Relaxed structures from a DFT study of Be on Ge's site in GeO2 (P3121)

They can include metastable forms and reference structures, such as a clean host or a free molecule. Learned potentials proposed many of the starting structures, and made any amorphous part.

A periodic cell (BeGe23O48, charge -2), relaxed in HSE06 with forces of up to 0.12 eV/Å left:
72
Lattice="-4.9875 -8.6387 0 -9.9751 0 0 0 0 -11.3487" pbc="T T T"
Ge -8.613 -6.257 -11.347
Ge -11.103 -1.957 -11.332
Ge -6.201 -1.803 -11.253
Ge -13.564 -6.4 -11.204
O -4.225 -4.787 -10.844
O -9.224 -4.727 -10.812
O -1.762 -0.417 -10.835
O -6.819 -0.326 -10.767
O -8.73 -7.327 -9.981
O -11.243 -3.03 -9.977
O -6.242 -3.031 -9.994
O -13.684 -7.39 -9.861
Be -12.737 -8.638 -9.457
Ge -7.723 -8.637 -9.458
Ge -5.213 -4.324 -9.505
Ge -10.2 -4.312 -9.411
O -8.693 -1.248 -9.054
O -11.226 -5.605 -8.921
O -6.253 -5.607 -8.938
O -3.74 -1.31 -8.935
O -11.805 -8.31 -8.151
O -6.749 -8.219 -8.081
O -4.237 -3.909 -8.104
O -9.211 -3.85 -8.072
Ge -11.187 -6.834 -7.662
Ge -8.575 -2.238 -7.71
Ge -6.114 -6.68 -7.583
Ge -3.624 -2.381 -7.568
O -9.514 -6.965 -7.084
O -4.517 -6.927 -6.986
O -6.993 -2.638 -7.04
O -1.986 -2.605 -7.038
O -11.948 -6.072 -6.237
O -7.014 -6.053 -6.225
O -9.435 -1.693 -6.243
O -4.477 -1.742 -6.191
Ge -13.565 -6.275 -5.679
Ge -8.662 -6.308 -5.737
Ge -11.048 -1.953 -5.705
Ge -6.138 -1.96 -5.712
O -9.227 -4.772 -5.155
O -4.199 -4.734 -5.134
O -6.7 -0.418 -5.143
O -1.728 -0.439 -5.141
O -8.747 -7.363 -4.343
O -13.705 -7.329 -4.29
O -11.195 -3.017 -4.324
O -6.243 -3.023 -4.322
Ge -10.197 -4.332 -3.787
Ge -5.21 -4.306 -3.78
Ge -7.698 0 -3.784
Ge -2.725 0 -3.784
O -8.715 -1.31 -3.277
O -11.228 -5.618 -3.245
O -6.205 -5.623 -3.244
O -3.757 -1.277 -3.225
O -11.688 -8.22 -2.424
O -6.717 -8.2 -2.425
O -9.188 -3.903 -2.433
O -4.241 -3.866 -2.411
Ge -11.126 -6.679 -1.854
Ge -6.061 -6.686 -1.862
Ge -8.578 -2.364 -1.887
Ge -3.675 -2.33 -1.83
O -9.466 -6.897 -1.374
O -4.449 -6.948 -1.321
O -6.962 -2.568 -1.328
O -2.028 -2.587 -1.34
O -9.506 -1.713 -0.579
O -11.983 -6.001 -0.526
O -6.976 -6.034 -0.529
O -4.528 -1.673 -0.482

A periodic cell (BeGe23O48, charge -1, net moment 1 μB), relaxed in HSE06 with forces of up to 0.20 eV/Å left:
72
Lattice="-4.9875 -8.6387 0 -9.9751 0 0 0 0 -11.3487" pbc="T T T"
Ge -1.146 -1.935 -11.341
Ge -13.584 -6.37 -11.247
Ge -6.14 -1.846 -11.206
O -4.228 -4.771 -10.834
O -9.209 -4.711 -10.835
O -1.784 -0.401 -10.842
O -6.726 -0.32 -10.598
O -8.749 -7.321 -9.98
O -11.243 -3.009 -9.981
O -13.719 -7.404 -9.926
O -6.239 -3.037 -9.944
Ge -7.743 -8.637 -9.458
Ge -5.203 -4.345 -9.47
Be -7.881 -0.001 -9.469
Ge -10.188 -4.287 -9.45
O -11.22 -5.598 -8.971
O -8.728 -1.228 -8.985
O -6.252 -5.627 -8.936
O -3.76 -1.315 -8.932
O -11.712 -8.312 -8.317
O -6.77 -8.235 -8.076
O -9.212 -3.865 -8.086
O -4.22 -3.926 -8.085
Ge -11.121 -6.778 -7.704
Ge -8.594 -2.268 -7.67
Ge -6.128 -6.702 -7.579
Ge -3.616 -2.385 -7.562
O -9.49 -6.972 -7.099
O -4.518 -6.958 -7.008
O -6.988 -2.621 -7.045
O -1.98 -2.615 -7.031
O -11.964 -6.166 -6.291
O -7.008 -6.054 -6.219
O -9.439 -1.708 -6.215
O -4.475 -1.745 -6.188
Ge -13.585 -6.298 -5.691
Ge -8.653 -6.305 -5.724
Ge -6.128 -1.978 -5.696
Ge -11.062 -1.95 -5.688
O -9.247 -4.77 -5.172
O -6.706 -0.426 -5.159
O -4.175 -4.745 -5.14
O -1.746 -0.432 -5.145
O -8.768 -7.365 -4.343
O -13.696 -7.334 -4.295
O -11.193 -3.003 -4.3
O -6.241 -3.042 -4.316
Ge -10.182 -4.314 -3.78
Ge -5.198 -4.325 -3.786
Ge -7.685 0 -3.784
Ge -2.743 -0.002 -3.783
O -11.223 -5.599 -3.251
O -6.205 -5.64 -3.269
O -8.707 -1.305 -3.272
O -3.782 -1.277 -3.226
O -11.692 -8.212 -2.411
O -6.736 -8.209 -2.421
O -9.159 -3.891 -2.428
O -4.265 -3.868 -2.394
Ge -11.116 -6.661 -1.869
Ge -6.076 -6.692 -1.879
Ge -8.594 -2.339 -1.874
Ge -3.674 -2.333 -1.839
O -9.464 -6.898 -1.376
O -4.453 -6.935 -1.351
O -2.027 -2.586 -1.348
O -6.976 -2.471 -1.272
O -9.51 -1.683 -0.56
O -11.979 -6.017 -0.523
O -6.969 -6.027 -0.535
O -4.506 -1.664 -0.465
Ge -8.605 -6.254 -0.005

A periodic cell (BeGe23O48, charge +1, net moment 3 μB), relaxed in HSE06 with forces of up to 0.27 eV/Å left:
72
Lattice="-4.9875 -8.6387 0 -9.9751 0 0 0 0 -11.3487" pbc="T T T"
Ge -6.105 -1.944 -11.28
O -9.243 -4.728 -10.867
O -1.745 -0.378 -10.827
O -4.169 -4.744 -10.744
O -6.772 -0.432 -10.633
O -13.685 -7.433 -10.017
O -8.764 -7.327 -9.975
O -6.27 -3.06 -9.959
O -11.217 -2.963 -9.966
Ge -10.226 -4.303 -9.501
Be -7.733 -0.007 -9.462
Ge -2.759 0 -9.458
Ge -5.234 -4.338 -9.411
O -11.264 -5.578 -8.956
O -6.225 -5.678 -8.949
O -3.772 -1.317 -8.947
O -8.713 -1.202 -8.889
O -11.77 -8.214 -8.296
O -9.154 -3.89 -8.175
O -6.742 -8.257 -8.084
O -4.253 -3.911 -8.045
Ge -11.109 -6.714 -7.646
Ge -6.14 -6.72 -7.55
Ge -3.616 -2.368 -7.564
Ge -8.582 -2.425 -7.493
O -9.482 -6.954 -7.093
O -4.496 -6.95 -7.04
O -6.945 -2.614 -7.016
O -1.976 -2.611 -7.048
O -11.969 -6.131 -6.252
O -9.49 -1.648 -6.254
O -7.01 -6.039 -6.211
O -4.455 -1.707 -6.185
Ge -13.601 -6.292 -5.681
Ge -8.653 -6.289 -5.703
Ge -1.15 -1.924 -5.68
Ge -6.078 -1.96 -5.636
O -9.249 -4.73 -5.207
O -6.729 -0.424 -5.161
O -1.768 -0.393 -5.158
O -4.196 -4.741 -5.14
O -13.722 -7.335 -4.293
O -8.786 -7.337 -4.317
O -11.201 -2.979 -4.303
O -6.23 -3.041 -4.285
Ge -12.697 -8.637 -3.782
Ge -7.756 -8.633 -3.785
Ge -10.187 -4.296 -3.8
Ge -5.194 -4.338 -3.768
O -6.204 -5.655 -3.259
O -11.221 -5.595 -3.281
O -8.733 -1.301 -3.268
O -3.789 -1.299 -3.255
O -11.717 -8.213 -2.402
O -6.76 -8.236 -2.409
O -9.186 -3.896 -2.429
O -4.25 -3.905 -2.364
Ge -11.065 -6.676 -1.931
Ge -6.136 -6.71 -1.883
Ge -8.612 -2.349 -1.885
Ge -3.648 -2.348 -1.872
O -9.442 -6.929 -1.384
O -2.007 -2.595 -1.358
O -4.505 -6.996 -1.3
O -6.976 -2.514 -1.32
O -11.931 -6.024 -0.548
O -6.964 -6.023 -0.516
O -9.472 -1.695 -0.515
O -4.482 -1.688 -0.481
Ge -3.592 -6.212 -0.068
Ge -8.606 -6.269 -0.003
Ge -1.145 -1.917 -0.011

A periodic cell (BeGe23O48, charge +4), relaxed in DD-RSH-CAM with forces of up to 0.31 eV/Å left:
72
Lattice="-4.9875 -8.6387 0 -9.9751 0 0 0 0 -11.3487" pbc="T T T"
Ge -8.854 -6.358 -11.341
Ge -11.1 -1.984 -11.306
O -4.119 -4.579 -10.812
O -1.827 -0.481 -10.824
O -9.411 -4.878 -10.736
O -6.33 -0.537 -10.536
O -6.374 -3.19 -10.149
O -9.007 -7.598 -10.039
O -11.134 -2.906 -9.862
O -7.498 -0.57 -9.746
Be -10.154 -8.637 -9.458
Ge -7.673 -8.637 -9.458
Ge -5.266 -4.355 -9.545
Ge -10.252 -4.279 -9.369
O -12.476 -8.033 -9.197
O -6.147 -5.73 -9.053
O -4.02 -1.037 -8.876
O -11.36 -5.44 -8.758
O -11.321 -8.093 -8.387
O -4.421 -3.758 -8.18
O -6.816 -8.154 -8.091
O -9.099 -4.051 -8.107
Ge -6.114 -6.652 -7.61
Ge -3.866 -2.278 -7.574
Ge -11.143 -6.521 -7.472
O -2.227 -2.422 -7.129
O -9.546 -6.868 -6.986
O -4.525 -6.861 -7.046
Ge -8.728 -3.301 -6.645
O -7.08 -2.967 -6.543
O -7.023 -5.987 -6.302
O -9.665 -1.963 -6.199
O -4.704 -1.62 -6.248
O -12.08 -6.156 -6.127
Ge -8.575 -6.32 -5.691
Ge -1.346 -1.961 -5.728
Ge -3.745 -6.299 -5.631
Ge -6.172 -1.978 -5.454
O -9.162 -4.616 -5.341
O -6.917 -0.487 -5.112
O -1.806 -0.427 -5.149
O -4.315 -4.789 -5.023
O -11.413 -3.146 -4.464
O -13.882 -7.347 -4.294
O -8.674 -7.278 -4.292
O -5.995 -2.873 -3.992
Ge -10.262 -4.259 -3.889
Ge -12.879 -8.637 -3.784
Ge -7.73 -8.637 -3.782
Ge -5.274 -4.377 -3.678
O -10.98 -5.764 -3.574
O -3.689 -1.355 -3.272
O -8.888 -1.292 -3.275
O -6.422 -5.491 -3.1
O -11.908 -8.146 -2.453
O -9.301 -3.848 -2.544
O -6.791 -8.209 -2.416
O -4.173 -4.02 -2.226
Ge -11.16 -6.657 -2.111
Ge -8.73 -2.339 -1.936
Ge -3.587 -2.316 -1.875
Ge -6.331 -6.676 -1.836
O -4.676 -6.674 -1.362
O -7.091 -2.486 -1.436
O -9.693 -7.018 -1.316
O -2.035 -2.65 -1.264
O -12.068 -5.667 -1.022
Ge -3.741 -5.333 -0.922
O -4.557 -1.771 -0.579
O -9.512 -1.776 -0.523
O -7.215 -6.216 -0.437
Ge -6.155 -2.115 -0.092

A periodic cell (BeGe23O48, charge +2, net moment 2 μB), relaxed in DD-RSH-CAM with forces of up to 0.27 eV/Å left:
72
Lattice="-4.9875 -8.6387 0 -9.9751 0 0 0 0 -11.3487" pbc="T T T"
Ge -8.663 -6.265 -11.333
Ge -11.094 -1.997 -11.277
O -9.294 -4.773 -10.79
O -4.072 -4.559 -10.836
O -1.733 -0.472 -10.789
O -6.752 -0.401 -10.811
O -6.242 -3.018 -10.062
O -8.71 -7.343 -10.005
O -11.13 -2.999 -9.882
Be -11.994 -8.596 -9.473
Ge -7.708 -8.618 -9.464
Ge -5.191 -4.256 -9.548
O -13.929 -8.562 -9.372
Ge -10.203 -4.356 -9.396
O -6.07 -5.653 -9.083
O -11.227 -5.612 -8.87
O -3.723 -1.258 -8.93
O -9.391 -0.907 -8.936
O -11.658 -8.228 -8.128
O -6.737 -8.127 -8.124
O -9.094 -4.014 -8.108
O -4.303 -3.832 -8.142
Ge -6.078 -6.614 -7.661
Ge -11.129 -6.738 -7.566
Ge -3.676 -2.336 -7.602
O -9.499 -6.906 -7.017
O -4.508 -6.831 -7.028
O -2.085 -2.595 -7.01
Ge -8.677 -3.32 -6.632
O -7.03 -2.942 -6.597
O -7.004 -5.941 -6.355
O -4.549 -1.702 -6.261
O -11.969 -6.076 -6.217
O -9.564 -1.97 -6.103
Ge -8.547 -6.339 -5.753
Ge -13.576 -6.279 -5.684
Ge -1.253 -1.986 -5.656
Ge -6.062 -1.978 -5.535
O -9.099 -4.617 -5.344
O -6.767 -0.489 -5.108
O -1.758 -0.441 -5.139
O -4.142 -4.767 -5.03
O -13.723 -7.348 -4.346
O -8.61 -7.262 -4.32
O -11.299 -3.094 -4.325
O -5.934 -2.888 -4.065
Ge -10.155 -4.261 -3.856
Ge -12.733 -8.629 -3.785
Ge -7.69 -8.623 -3.784
Ge -5.164 -4.359 -3.736
O -10.903 -5.746 -3.538
O -6.289 -5.543 -3.265
O -3.654 -1.328 -3.261
O -8.747 -1.26 -3.22
O -9.145 -3.849 -2.556
O -11.748 -8.131 -2.468
O -6.745 -8.176 -2.425
O -4.125 -3.988 -2.243
Ge -11.043 -6.638 -2.057
Ge -6.23 -6.631 -1.916
Ge -8.606 -2.341 -1.891
Ge -3.597 -2.259 -1.831
O -4.572 -6.645 -1.448
O -6.998 -2.551 -1.363
O -9.537 -6.914 -1.318
O -2.044 -2.639 -1.247
O -12.008 -5.652 -1.014
Ge -3.682 -5.284 -0.954
O -7.076 -5.999 -0.582
O -4.546 -1.687 -0.566
O -9.512 -1.809 -0.539
Ge -6.173 -1.879 -0.009

A periodic cell (BeGe23O48, charge +1, net moment 1 μB), relaxed in DD-RSH-CAM with forces of up to 0.21 eV/Å left:
72
Lattice="-4.9875 -8.6387 0 -9.9751 0 0 0 0 -11.3487" pbc="T T T"
Ge -8.649 -6.262 -11.314
Ge -6.18 -1.841 -11.304
Ge -10.935 -1.883 -11.108
O -9.294 -4.771 -10.789
O -4.019 -4.565 -10.783
O -1.831 -0.423 -10.843
O -6.739 -0.383 -10.732
O -6.243 -3.059 -10.073
O -8.701 -7.301 -9.96
O -11.162 -3.05 -9.856
O -14.058 -8.563 -9.774
O -9.501 -1.109 -9.55
Be -12.469 -8.622 -9.503
Ge -7.717 -8.608 -9.456
Ge -5.182 -4.27 -9.536
Ge -10.211 -4.385 -9.386
O -6.054 -5.674 -9.081
O -11.24 -5.643 -8.887
O -3.713 -1.267 -8.922
O -11.916 -8.238 -8.172
O -6.765 -8.153 -8.094
O -9.081 -4.112 -8.092
O -4.325 -3.832 -8.112
Ge -6.095 -6.64 -7.665
Ge -11.239 -6.82 -7.623
Ge -3.675 -2.339 -7.597
O -9.617 -7.034 -7.015
O -2.101 -2.629 -6.975
O -4.566 -6.805 -6.944
Ge -8.674 -3.347 -6.654
O -7.028 -2.973 -6.552
O -7.104 -5.957 -6.422
O -4.55 -1.692 -6.263
O -11.996 -6.077 -6.246
O -9.563 -1.999 -6.123
Ge -8.631 -6.394 -5.813
Ge -13.579 -6.251 -5.649
Ge -1.241 -2.004 -5.647
Ge -6.06 -1.965 -5.533
O -9.138 -4.659 -5.374
O -6.745 -0.46 -5.127
O -1.744 -0.46 -5.129
O -4.087 -4.731 -4.961
O -8.612 -7.285 -4.35
O -13.701 -7.333 -4.314
O -11.265 -3.097 -4.301
O -5.877 -2.824 -4.039
Ge -10.125 -4.281 -3.862
Ge -12.702 -8.621 -3.789
Ge -7.659 -8.606 -3.772
Ge -5.088 -4.275 -3.663
O -10.891 -5.753 -3.518
O -8.676 -1.298 -3.271
O -6.24 -5.444 -3.217
O -3.572 -1.305 -3.16
O -9.069 -3.876 -2.597
O -11.722 -8.135 -2.464
O -6.679 -8.102 -2.463
O -4.045 -3.927 -2.177
Ge -11.018 -6.646 -2.035
Ge -6.191 -6.571 -1.901
Ge -8.545 -2.362 -1.921
Ge -3.483 -2.191 -1.69
O -4.534 -6.589 -1.438
O -9.502 -6.919 -1.313
O -6.949 -2.544 -1.347
O -1.956 -2.579 -1.089
O -11.963 -5.653 -0.987
Ge -3.627 -5.25 -0.916
O -7.063 -5.983 -0.564
O -9.47 -1.783 -0.629
O -4.543 -1.649 -0.504

A periodic cell (BeGe23O48, net moment 2 μB), relaxed in DD-RSH-CAM with forces of up to 0.15 eV/Å left:
72
Lattice="-4.9875 -8.6387 0 -9.9751 0 0 0 0 -11.3487" pbc="T T T"
Ge -8.632 -6.266 -11.334
Ge -11.09 -1.939 -11.321
O -9.228 -4.768 -10.77
O -1.73 -0.433 -10.782
O -4.176 -4.818 -10.709
O -6.764 -0.51 -10.727
O -13.585 -7.454 -10.011
O -8.721 -7.374 -10.025
O -6.19 -3.107 -10.018
O -11.191 -3.028 -10.007
Ge -5.195 -4.354 -9.396
Ge -10.197 -4.3 -9.416
Ge -2.731 -0.002 -9.449
Be -7.709 -0.115 -9.279
O -8.662 -1.241 -8.971
O -11.226 -5.569 -8.913
O -6.189 -5.649 -8.898
O -3.716 -1.307 -8.932
O -11.733 -8.197 -8.272
O -6.774 -8.188 -8.09
O -4.244 -3.858 -8.066
O -9.229 -3.819 -8.092
Ge -11.15 -6.755 -7.652
Ge -8.61 -2.266 -7.64
Ge -3.626 -2.338 -7.556
Ge -6.159 -6.693 -7.525
O -9.53 -6.914 -7.068
O -4.556 -6.899 -6.976
O -7.022 -2.579 -7.021
O -2.016 -2.554 -7.021
O -11.995 -6.126 -6.273
O -7.062 -6.054 -6.22
O -9.484 -1.699 -6.247
O -4.515 -1.728 -6.223
Ge -13.584 -6.298 -5.678
Ge -8.686 -6.293 -5.717
Ge -6.131 -1.975 -5.696
Ge -11.081 -1.934 -5.7
O -9.261 -4.786 -5.143
O -4.174 -4.782 -5.102
O -6.699 -0.467 -5.109
O -1.741 -0.437 -5.137
O -8.744 -7.359 -4.359
O -13.671 -7.353 -4.32
O -6.184 -3.053 -4.35
O -11.187 -2.994 -4.342
Ge -7.718 -8.617 -3.813
Ge -10.213 -4.296 -3.81
Ge -5.168 -4.308 -3.787
Ge -7.687 0 -3.794
O -11.215 -5.569 -3.242
O -6.149 -5.59 -3.209
O -8.692 -1.274 -3.246
O -3.711 -1.261 -3.229
O -6.761 -8.152 -2.458
O -9.24 -3.852 -2.458
O -11.724 -8.169 -2.431
O -4.227 -3.835 -2.419
Ge -11.097 -6.658 -1.925
Ge -6.147 -6.668 -1.88
Ge -8.651 -2.344 -1.909
Ge -3.605 -2.326 -1.893
O -9.506 -6.877 -1.339
O -7.044 -2.564 -1.331
O -2.013 -2.546 -1.315
O -4.569 -6.97 -1.245
O -11.997 -6.05 -0.584
O -7.029 -6.028 -0.554
O -9.504 -1.692 -0.575
O -4.525 -1.735 -0.551
Ge -13.582 -6.271 -0.027
Ge -6.104 -2.06 -0.005

A periodic cell (BeGe23O48, charge -1, net moment 1 μB), relaxed in DD-RSH-CAM with forces of up to 0.11 eV/Å left:
72
Lattice="-4.9875 -8.6387 0 -9.9751 0 0 0 0 -11.3487" pbc="T T T"
Ge -13.593 -6.389 -11.269
Ge -8.615 -6.286 -11.344
Ge -6.208 -1.87 -11.27
O -9.216 -4.772 -10.811
O -4.229 -4.825 -10.824
O -1.779 -0.457 -10.797
O -6.86 -0.428 -10.744
O -13.708 -7.426 -9.968
O -8.69 -7.33 -9.979
O -11.215 -3.046 -10.031
O -6.195 -3.049 -10.003
Be -7.97 -0.106 -9.721
Ge -10.168 -4.279 -9.465
Ge -5.183 -4.323 -9.5
Ge -7.699 -8.622 -9.439
O -11.157 -5.569 -8.904
O -6.189 -5.583 -8.898
O -8.718 -1.18 -8.934
O -3.722 -1.241 -8.866
O -4.197 -3.863 -8.155
O -11.679 -8.186 -8.134
O -6.73 -8.167 -8.098
O -9.215 -3.807 -8.131
Ge -8.605 -2.248 -7.668
Ge -6.079 -6.67 -7.583
Ge -11.076 -6.62 -7.567
Ge -3.628 -2.362 -7.567
O -9.474 -6.869 -7.017
O -4.493 -6.903 -6.987
O -7.026 -2.581 -7.038
O -2.02 -2.585 -7.017
O -11.991 -6.079 -6.224
O -6.965 -6.066 -6.228
O -9.48 -1.751 -6.242
O -4.522 -1.79 -6.215
Ge -13.598 -6.288 -5.65
Ge -8.567 -6.286 -5.674
Ge -11.075 -1.987 -5.693
Ge -6.147 -1.998 -5.701
O -9.19 -4.799 -5.103
O -4.215 -4.784 -5.09
O -6.726 -0.48 -5.14
O -1.737 -0.503 -5.108
O -8.666 -7.375 -4.351
O -11.176 -3.075 -4.362
O -6.237 -3.069 -4.356
O -13.662 -7.369 -4.322
Ge -10.178 -4.337 -3.775
Ge -5.22 -4.316 -3.769
Ge -7.676 -0.017 -3.783
Ge -2.702 -0.021 -3.772
O -11.17 -5.619 -3.226
O -6.195 -5.614 -3.225
O -8.678 -1.291 -3.233
O -3.745 -1.252 -3.202
O -11.672 -8.192 -2.466
O -6.708 -8.185 -2.445
O -9.219 -3.854 -2.438
O -4.274 -3.818 -2.434
Ge -11.122 -6.683 -1.865
Ge -6.09 -6.686 -1.875
Ge -8.607 -2.35 -1.875
Ge -3.704 -2.314 -1.843
O -9.506 -6.906 -1.324
O -4.49 -6.905 -1.343
O -7.024 -2.583 -1.291
O -2.085 -2.55 -1.328
O -12.017 -6.051 -0.562
O -7.011 -6.08 -0.555
O -9.554 -1.728 -0.59
O -4.584 -1.695 -0.517
Ge -1.164 -1.955 -0.007

A periodic cell (BeGe23O48, charge -2), relaxed in DD-RSH-CAM with forces of up to 0.21 eV/Å left:
72
Lattice="-4.9875 -8.6387 0 -9.9751 0 0 0 0 -11.3487" pbc="T T T"
Ge -8.623 -6.274 -11.343
Ge -1.141 -1.972 -11.333
Ge -6.206 -1.825 -11.251
Ge -13.574 -6.416 -11.211
O -9.223 -4.776 -10.778
O -4.227 -4.835 -10.81
O -1.763 -0.465 -10.804
O -6.809 -0.37 -10.743
O -8.686 -7.351 -10.01
O -11.202 -3.054 -10.011
O -6.195 -3.057 -10.032
O -13.646 -7.413 -9.892
Be -12.711 -8.638 -9.457
Ge -7.704 -8.638 -9.458
Ge -5.196 -4.328 -9.502
Ge -10.183 -4.308 -9.414
O -8.656 -1.224 -9.022
O -11.181 -5.579 -8.883
O -6.213 -5.582 -8.905
O -3.697 -1.287 -8.905
O -11.795 -8.266 -8.175
O -6.75 -8.172 -8.112
O -4.235 -3.861 -8.138
O -9.213 -3.801 -8.107
Ge -11.192 -6.812 -7.664
Ge -8.584 -2.222 -7.704
Ge -6.127 -6.665 -7.582
Ge -3.634 -2.364 -7.572
O -9.558 -6.945 -7.05
O -7.04 -2.613 -7.008
O -2.031 -2.58 -7.006
O -4.566 -6.898 -6.95
O -11.992 -6.093 -6.269
O -7.06 -6.076 -6.262
O -9.482 -1.711 -6.279
O -4.52 -1.768 -6.226
Ge -13.574 -6.293 -5.681
Ge -8.672 -6.327 -5.734
Ge -11.061 -1.968 -5.708
Ge -6.146 -1.979 -5.711
O -9.225 -4.827 -5.12
O -4.194 -4.786 -5.099
O -6.697 -0.472 -5.109
O -1.727 -0.49 -5.106
O -8.705 -7.393 -4.377
O -6.2 -3.054 -4.358
O -11.15 -3.044 -4.361
O -13.66 -7.355 -4.324
Ge -10.176 -4.33 -3.787
Ge -5.188 -4.308 -3.78
Ge -7.676 0 -3.784
Ge -2.706 0 -3.784
O -11.186 -5.586 -3.208
O -6.16 -5.596 -3.207
O -8.672 -1.284 -3.243
O -3.717 -1.247 -3.191
O -11.685 -8.167 -2.458
O -6.716 -8.149 -2.46
O -9.183 -3.852 -2.468
O -4.238 -3.812 -2.446
Ge -11.135 -6.66 -1.855
Ge -6.074 -6.671 -1.859
Ge -8.587 -2.346 -1.885
Ge -3.686 -2.312 -1.832
O -9.509 -6.872 -1.339
O -4.496 -6.929 -1.286
O -2.074 -2.564 -1.304
O -7.005 -2.547 -1.297
O -7.02 -6.059 -0.561
O -12.03 -6.026 -0.559
O -9.555 -1.741 -0.617
O -4.572 -1.693 -0.517

A periodic cell (BeGe23O48, charge +1, net moment 3 μB), relaxed in DD-RSH-CAM with forces of up to 0.16 eV/Å left:
72
Lattice="-4.9875 -8.6387 0 -9.9751 0 0 0 0 -11.3487" pbc="T T T"
Ge -1.131 -1.931 -11.346
O -9.251 -4.783 -10.821
O -1.734 -0.427 -10.795
O -4.174 -4.821 -10.701
O -6.761 -0.568 -10.687
O -13.59 -7.482 -10.061
O -8.724 -7.367 -10.022
O -6.204 -3.115 -10.015
O -11.169 -2.989 -9.997
Ge -10.209 -4.309 -9.478
Ge -2.734 0 -9.457
Be -12.604 -8.633 -9.383
Ge -5.202 -4.368 -9.39
O -6.194 -5.66 -8.897
O -11.229 -5.537 -8.887
O -3.722 -1.304 -8.939
O -8.681 -1.157 -8.842
O -11.766 -8.158 -8.272
O -9.137 -3.811 -8.217
O -6.753 -8.206 -8.105
O -4.26 -3.855 -8.062
Ge -11.155 -6.724 -7.627
Ge -3.629 -2.337 -7.567
Ge -6.163 -6.705 -7.523
Ge -8.597 -2.385 -7.481
O -9.54 -6.911 -7.055
O -4.557 -6.918 -6.98
O -6.99 -2.575 -6.98
O -2.018 -2.562 -7.026
O -12.007 -6.11 -6.259
O -7.07 -6.055 -6.227
O -9.531 -1.688 -6.245
O -4.496 -1.707 -6.224
Ge -13.6 -6.298 -5.675
Ge -8.685 -6.293 -5.704
Ge -1.168 -1.932 -5.675
Ge -6.085 -1.953 -5.643
O -9.273 -4.766 -5.175
O -4.195 -4.779 -5.11
O -6.719 -0.458 -5.105
O -1.766 -0.423 -5.136
O -13.683 -7.348 -4.314
O -8.757 -7.343 -4.339
O -11.198 -2.998 -4.33
O -6.17 -3.038 -4.317
Ge -12.689 -8.629 -3.777
Ge -7.735 -8.607 -3.799
Ge -10.212 -4.301 -3.813
Ge -5.171 -4.323 -3.777
O -11.206 -5.581 -3.253
O -6.166 -5.599 -3.218
O -8.712 -1.267 -3.239
O -3.72 -1.272 -3.244
O -9.233 -3.851 -2.468
O -11.735 -8.17 -2.416
O -6.769 -8.164 -2.446
O -4.226 -3.857 -2.409
Ge -11.082 -6.662 -1.931
Ge -6.149 -6.674 -1.886
Ge -8.654 -2.344 -1.911
Ge -3.596 -2.341 -1.914
O -9.493 -6.904 -1.355
O -7.038 -2.558 -1.351
O -4.556 -6.965 -1.274
O -2 -2.559 -1.34
O -11.977 -6.053 -0.578
O -4.505 -1.756 -0.555
O -7.017 -6.034 -0.55
O -9.485 -1.719 -0.538
Ge -13.578 -6.246 -0.066
Ge -8.624 -6.284 -0.004
Ge -6.077 -2.112 -0.032

A periodic cell (BeGe23O48, charge +3, net moment 1 μB), relaxed in HSE06 with forces of up to 0.21 eV/Å left:
72
Lattice="-4.9875 -8.6387 0 -9.9751 0 0 0 0 -11.3487" pbc="T T T"
Ge -8.829 -6.333 -11.311
Ge -11.105 -2.005 -11.305
O -9.441 -4.822 -10.777
O -4.146 -4.594 -10.775
O -1.751 -0.441 -10.819
O -6.218 -0.339 -10.699
O -8.197 -0.079 -10.327
O -8.989 -7.546 -9.986
O -6.373 -3.049 -10.047
O -11.263 -2.955 -9.862
Ge -5.318 -4.31 -9.506
Ge -10.333 -4.335 -9.358
Be -5.335 -0.004 -9.393
Ge -2.695 0 -9.449
O -13.432 -8.157 -9.349
O -6.225 -5.709 -9.034
O -3.992 -1.112 -8.919
O -11.384 -5.56 -8.774
O -11.249 -8.304 -8.236
O -9.107 -3.963 -8.165
O -6.755 -8.199 -8.07
O -4.414 -3.83 -8.101
Ge -6.09 -6.657 -7.578
Ge -3.816 -2.307 -7.577
Ge -11.087 -6.764 -7.53
O -4.449 -6.88 -7.094
O -9.384 -6.753 -7.079
O -2.15 -2.483 -7.134
Ge -8.727 -3.243 -6.678
O -7.045 -2.936 -6.644
O -6.901 -5.985 -6.177
O -9.618 -1.864 -6.169
O -4.588 -1.647 -6.177
O -11.94 -6.217 -6.119
Ge -13.604 -6.318 -5.666
Ge -8.532 -6.28 -5.683
Ge -1.326 -1.92 -5.712
Ge -6.135 -1.984 -5.488
O -9.13 -4.553 -5.318
O -1.831 -0.362 -5.169
O -4.211 -4.772 -5.068
O -6.856 -0.467 -5.107
O -11.396 -3.065 -4.383
O -13.873 -7.35 -4.289
O -8.746 -7.242 -4.26
O -6.061 -2.946 -4.027
Ge -7.787 -8.627 -3.777
Ge -10.248 -4.236 -3.849
Ge -7.865 -0.013 -3.766
Ge -5.246 -4.431 -3.733
O -11.077 -5.71 -3.53
O -3.764 -1.376 -3.305
O -8.873 -1.33 -3.254
O -6.399 -5.577 -3.163
O -9.229 -3.916 -2.489
O -6.834 -8.266 -2.368
O -11.879 -8.179 -2.4
O -4.148 -4.075 -2.245
Ge -11.138 -6.656 -2.063
Ge -8.65 -2.379 -1.889
Ge -3.562 -2.345 -1.891
Ge -6.326 -6.709 -1.824
O -9.599 -7.002 -1.361
O -1.95 -2.656 -1.361
O -6.988 -2.501 -1.402
O -4.648 -6.761 -1.337
O -12.049 -5.711 -0.897
Ge -3.749 -5.366 -0.885
O -9.464 -1.816 -0.461
O -4.431 -1.833 -0.506
O -7.165 -6.14 -0.412
Ge -6.103 -1.962 -0.026
